Simulation summary

WMoO6 [P21/m], at 4 GPa by PBEsol → V/N 13.6 Å^3/atom
trigonal Ba₃Si₆N₂O₁₂ [P-3], +1% uniaxial strain along [1-100] by r2SCAN → E_strain 0.492 meV atom⁻¹, stress along the uniaxial loading direction (positive for tension) 1.364 GPa
Sn2Hg3Zn3S8 [P3m1] by PBE → calculated density 5.213 g/cm³, mean nearest-neighbour distance 2.491 Å, unit-cell edge length a 4.031 Å, unit cell dimension c 29.25 Å, average distance from the Sn site to its 4 nearest neighbors 2.839 Å
MgCd2Mn3Te6 [P4/mmm] by MACE-MPA-0 (machine-learned potential) → elastic constant C44 19.41 GPa
orthorhombic ordered Sn₀.₂₅Ge₀.₅Si₀.₂₅O₂ [Cmm2] by HSE06@PBE → computed band gap E_g 3.20 eV
stannite-type SnZnCu₂Se₄, +1.6% biaxial strain in the (001) plane by HSE06 → computed band gap E_g 0.49 eV [measured: unstrained SnZnCu2Se4 (I-4): band gap 1.05 eV (single crystal, electrolyte electroreflectance)]
rhombohedral BiSbSeTe₂ [R3m] by LDA (remark: without LO-TO splitting) → top zone-centre optical mode 171 cm⁻¹
hexagonal NbPBr [P-6m2] by LDA (remark: doubtful) → electronic DOS in a window of about ±0.2 eV centered on the Fermi energy 0.397 states/eV per atom
rhombohedral BiNbLi₂O₆ [R3], +1.5% biaxial strain in the (0001) plane by optB88-vdW → V/N 12.5 Å^3/atom
orthorhombic WMgO₄ [Cmcm] by PBEsol+U → computed band gap E_g 4.59 eV [measured: WMgO4 (P2/c): optical gap 4.17 eV (at an unstated temperature, by ultraviolet–visible spectroscopy, on a sample made by solid-state reaction)]
NaCl-type LaTe by SCAN → electronic DOS in a window of about ±0.2 eV centered on the Fermi energy 0.663 states/eV per atom, average v_F 6.819 10⁵ m/s
tetragonal ordered Ba₀.₅Ca₀.₅FCl [P4mm], +0.8% uniaxial strain along [001] by SevenNet-0 (machine-learned potential) → V/N 20.9 Å^3/atom